Simulation summary

W2Ta2S7Te in P3m1, No. 156 by LDA => mean density of states in a window of roughly ±0.4 eV centred on E_F 0.360 states/eV per atom
SnPt2Si2 in P6_3/mmc, No. 194 by PBEsol => volume 17.5 Å³/atom
GaAlPt10As2 in I4/mmm, No. 139, on the lattice of Ni10AlGaAs2 by PBEsol => mean density of states in a window of roughly ±0.4 eV centred on E_F 0.124 states/eV per atom
BiCoY6Sb in P-6, No. 174, +3% biaxial strain in the (10-10) plane by PBEsol => volume 27.1 Å³/atom
ThOI2 in R3m, No. 160 by rev-vdW-DF2 => volume 28.7 Å³/atom
Sc3BN4 in Imm2 by SCAN => m_e* 0.45 mₑ
Ni2CoWSi5 in Imm2, No. 44 by r²SCAN => volume 13.3 Å³/atom
Ca2ScAg4Ge3 in P-4m2 by HSE06 => mean density of states in a window of roughly ±0.2 eV centred on E_F 0.346 states/eV per atom, arithmetic mean of the Voigt and Reuss shear moduli 24.07 GPa, VRH Young's modulus 64.34 GPa, C11 84.15 GPa, C12 61.85 GPa, C13 48.52 GPa
MnAs2O6 in P-31m, No. 162, spins parallel by r²SCAN => maximum site-projected spin moment 4.489 μ_B
L10 PtNi in P4/mmm, No. 123 by WC => magnetic moment 0.50 μB/atom; vs observed: Ni0.5Pt0.5 (alloy, Fm-3m): saturation moment per atom 0.22 μB (average moment per atom)
AuC6F5 in Cmcm by PET-MAD-S 1.6+D3(BJ) (machine-learned potential) => volume 13.1 Å³/atom
Be4HgS2Te3 in R3m, No. 160 by r²SCAN => E_form -0.49 eV per atom
IrPdGe in P4/nmm, +2% biaxial strain in the (100) plane by r²SCAN => volume 16.0 Å³/atom
Mn2LaGeSi in I4mm, No. 107, spins ferromagnetic by WC => magnetic moment 0.71 μB/atom
Ni2Ru3Mo5 in Cm, No. 8, at 5 GPa by r²SCAN => lattice constant a 9.941 Å, b 2.687 Å, lattice parameter c 10.31 Å, mass density 10.88 g/cm³, average nearest-neighbor distance ⟨d_NN⟩ 2.573 Å, shortest bond length from Ni to its first coordination sphere 2.507 Å
coesite (SiO2) in C2/c, +0.8% biaxial strain in the (010) plane by Vashishta (force field) => elastic strain energy 0.445 meV per atom, avg. in-plane stress (+ = tension) 0.751 GPa
PbCo2Fe in Fm-3m, No. 225 by r²SCAN+SOC => mean density of states in a window of roughly ±0.2 eV centred on E_F 0.179 states/eV per atom, maximum site-projected spin moment 3.161 μ_B, magnitude of the largest atomic orbital magnetic moment 0.063 μ_B
Al3Co4Si in R3, No. 146 by PBEsol => C33 339.0 GPa, C44 96.63 GPa, ν_VRH 0.287, polycrystalline longitudinal sound velocity 7.136 km s⁻¹, isotropic aggregate V_S 3.899 km s⁻¹, θ_D^el 575.1 K
C4H3F2N in Pbca, No. 61, at 1 GPa by DD-RSH-CAM => computed direct band gap 6.571 eV
UCr2 in Fd-3m by LDA (remark: doubtful: the cell is unstable against strain in DFT) => C11 218.8 GPa, C12 210.9 GPa, C44 -39.82 GPa
Al3Nb in Pmm2, No. 25 by PBEsol => mean density of states in a window of roughly ±0.2 eV centred on E_F 0.375 states/eV per atom, avg. Fermi velocity v_F 3.885 10⁵ m/s, E − E(Pm-3m) 24.69 meV per atom
C28H26N4S4 in P-1, No. 2, at 1.5 GPa by ωB97X => computed electronic band gap 4.53 eV
Ba2NaO6Br in Fm-3m, No. 225 by LDA => K_0 104 GPa
C4Cl3CoO4Pb in R3, No. 146 by r²SCAN+rVV10 => volume 19.6 Å³/atom